{"formula": "PtCuAl", "sg": "F-43m", "xc": "EAM (force field)", "Voigt–Reuss–Hill shear modulus [GPa]": 7.25, "isotropic Young's modulus in the Voigt–Reuss–Hill (VRH) scheme [GPa]": 21.37, "C11 [GPa]": 171.1, "C12 [GPa]": 117.6, "C44 [GPa]": 1.73, "ν_VRH": 0.474}
{"formula": "trigonal Hg₂Fe₂Nb₂O₉", "sg": "No. 165", "xc": "r2SCAN", "largest atomic spin magnetic moment [Bohr magnetons]": 4.080}
{"formula": "rhombohedral Al₂PAs", "sg": "No. 160", "xc": "PET-MAD-S 1.6 (machine-learned potential)", "Voigt–Reuss–Hill shear modulus [GPa]": 43.33, "isotropic Young's modulus in the Voigt–Reuss–Hill (VRH) scheme [GPa]": 108.5, "C11 [GPa]": 139.0, "C12 [GPa]": 44.15, "C13 [GPa]": 34.95, "C33 [GPa]": 149.5}
{"formula": "monoclinic NbTiN₂", "sg": "No. 5", "xc": "PBEsol", "atomic volume [Å3/atom]": 10}
{"formula": "TiZr₂S₆", "case": "isolated sheet, uniaxially strained in-plane by -1.2%, normal to a shortest lattice vector", "xc": "PBE", "CBM depth below vacuum [eV]": 5.5}
{"formula": "monoclinic InGa₂AlP₄", "sg": "No. 6", "xc": "PBE", "formation energy [eV atom⁻¹]": -0.4}
{"formula": "tetragonal Bi₂Pd", "case": "-1.2% uniaxial strain parallel to [110]", "xc": "PBE+D3(BJ)", "remark": "without LO-TO splitting", "highest phonon wavenumber at q = 0 (without LO–TO splitting) [cm-1]": 108}
{"formula": "orthorhombic ScCuOSe", "sg": "No. 25", "xc": "optB88-vdW", "remark": "doubtful: the gap is so narrow that the bands may be inverted", "electron effective mass [m_e]": 0.47}
{"formula": "Sr2RuTaO6", "sg": "P4/mmm", "xc": "PBE", "density of states within about 0.2 eV of the Fermi energy [states/eV per atom]": 0.316, "spin polarisation near the Fermi level [%]": -23.76, "largest atomic spin magnetic moment [Bohr magnetons]": 0.587}
{"formula": "cubic Fe (iron)", "sg": "No. 225", "xc": "MACE-MPA-0 (machine-learned potential)", "Voigt–Reuss–Hill shear modulus [GPa]": 75.69, "isotropic Young's modulus in the Voigt–Reuss–Hill (VRH) scheme [GPa]": 162.8, "C11 [GPa]": 114.3, "C12 [GPa]": 38.63, "C44 [GPa]": 120.1, "ν_VRH": 0.075, "experiment": "Fe (bcc, Im-3m): shear modulus = 81.6 GPa; Fe (ferrite (bcc), Im-3m): Young's modulus = 211 GPa (293 K, dynamic technique); Fe (α, Im-3m): Poisson's ratio = 0.29 (298 K)"}
{"formula": "tetragonal MnFeCo₆", "sg": "No. 123", "case": "biaxially strained by -1.2% in the (100) plane", "xc": "MEAM (force field)", "atomic volume [Å3/atom]": 11}
{"formula": "elpasolite CLYC", "xc": "PBE", "calculated direct gap Eg,dir [eV]": 4.950, "experiment": "band gap = 7.5 eV (estimate from optical spectroscopy)"}
{"formula": "tetragonal Cs₂AuBiBr₆", "sg": "No. 123", "case": "P = 4 GPa", "xc": "PBEsol", "unit-cell parameter a [angstrom]": 5.421, "c lattice constant [angstrom]": 10.86, "volumetric mass density [g/cm3]": 5.990, "average nearest-neighbor distance [angstrom]": 2.880, "shortest Au–X distance (X in the first shell) [angstrom]": 2.664, "distance from Au to its farthest first-shell neighbor [angstrom]": 2.710}
{"formula": "HfSeTe", "case": "sheet, +1.2% biaxial strain in its plane", "xc": "PBE", "average nearest-neighbor distance [angstrom]": 2.764, "thickness t measured between outermost atomic centres [angstrom]": 3.296, "shortest Se–X distance (X in the first shell) [angstrom]": 2.690, "distance from Se to its farthest first-shell neighbor [angstrom]": 2.690}
{"formula": "TaNb3P4", "sg": "Pmm2", "case": "+2.4% biaxial strain in the (010) plane", "xc": "PBEsol+SOC", "remark": "doubtful: the k-mesh, or the interpolation on it, may be too coarse", "density of states within about 0.2 eV of the Fermi energy [states/eV per atom]": 0.145}
{"formula": "Fe2Co3PtNi6", "sg": "Pm", "case": "+2% biaxial strain in the (010) plane, other dimensions held", "xc": "EAM (force field)", "strain energy per atom [meV per atom]": 9.810, "mean in-plane stress σ∥ (positive = tensile) [GPa]": 6.634}
{"formula": "monoclinic Li₂V₄O₁₁", "sg": "No. 12", "xc": "PBE+U", "unit-cell parameter a [angstrom]": 15.11, "b lattice parameter [angstrom]": 3.567, "c lattice constant [angstrom]": 9.056, "cell angle beta (conventional cell) [°]": 124.8}
{"formula": "BaCaMg4P4", "sg": "P2/m", "case": "+1% biaxial strain in the (100) plane", "xc": "PBEsol", "calculated direct gap Eg,dir [eV]": 1.172}
{"formula": "orthorhombic BC₂O", "sg": "No. 25", "xc": "PBEsol", "volumetric mass density [g/cm3]": 2.239, "average nearest-neighbor distance [angstrom]": 1.371, "unit-cell parameter a [angstrom]": 2.480, "b lattice parameter [angstrom]": 2.872, "c lattice constant [angstrom]": 5.294, "mean O-site bond distance (CN = 4) [angstrom]": 1.938}
{"formula": "trigonal In₃PAs₂", "sg": "No. 156", "xc": "GFN1-xTB (tight binding)", "Voigt–Reuss–Hill shear modulus [GPa]": 15.94, "isotropic Young's modulus in the Voigt–Reuss–Hill (VRH) scheme [GPa]": 43.77, "C11 [GPa]": 81.59, "C12 [GPa]": 48.20, "C13 [GPa]": 41.66, "C33 [GPa]": 91.20}
{"formula": "Pb3Si3N8", "sg": "R3", "xc": "PET-OMat-S (machine-learned potential)", "formation energy [eV atom⁻¹]": 0.2}
{"formula": "WSeTe", "case": "isolated sheet", "xc": "HSE06", "calculated VBM–CBM gap [eV]": 2.0}
{"formula": "BaPbAl4Te8", "sg": "P422", "case": "+1.5% biaxial strain in the (001) plane", "xc": "PBE", "atomic volume [Å3/atom]": 35}
{"formula": "Ni4SiGe3", "sg": "Pmn21", "case": "-3% uniaxial strain along [001]", "xc": "r2SCAN", "distance from Si to its farthest first-shell neighbor [angstrom]": 2.403, "mean transverse strain ε_trans [%]": 0.943}
{"formula": "CsCl-type PdMn", "xc": "SCAN", "remark": "doubtful: it includes the strain energy of another functional's geometry", "formation energy [eV atom⁻¹]": -0.4}
{"formula": "cubic Li₂AuSb", "sg": "No. 216", "case": "+0.8% uniaxial strain parallel to [111]", "xc": "r2SCAN", "atomic volume [Å3/atom]": 18, "experiment": "unstrained Li2AuSb (F-43m): volume = 16.71 Å³/atom (diffraction)"}
{"formula": "YSc2In2N5", "sg": "P-1", "xc": "r2SCAN+rVV10", "remark": "doubtful: it includes the strain energy of another functional's geometry", "ΔE relative to the C2/m configuration [meV per atom]": 9.138}
{"formula": "trigonal TaW₂MoN₄", "sg": "No. 156", "case": "biaxially strained by +1.2% in the (0001) plane", "xc": "PW91", "calculated VBM–CBM gap [eV]": 0.0}
{"formula": "monoclinic GaAlN₂", "sg": "No. 8", "case": "biaxially strained by -1% in the (100) plane", "xc": "PBEsol", "calculated direct gap Eg,dir [eV]": 2.999}
{"formula": "orthorhombic V₉CrO₁₅F₅", "sg": "No. 38", "xc": "r2SCAN", "largest atomic spin magnetic moment [Bohr magnetons]": 2.960}
{"formula": "MnZnHf2O6", "sg": "R3", "case": "on the lattice of MnZnTi2O6", "xc": "PBE", "average nearest-neighbor distance [angstrom]": 1.987, "mean Hf-site bond distance (CN = 6) [angstrom]": 2.055}
{"formula": "L12 trinickel silicide", "case": "biaxially strained by +3.6% in the (111) plane", "xc": "PBEsol", "atomic volume [Å3/atom]": 11}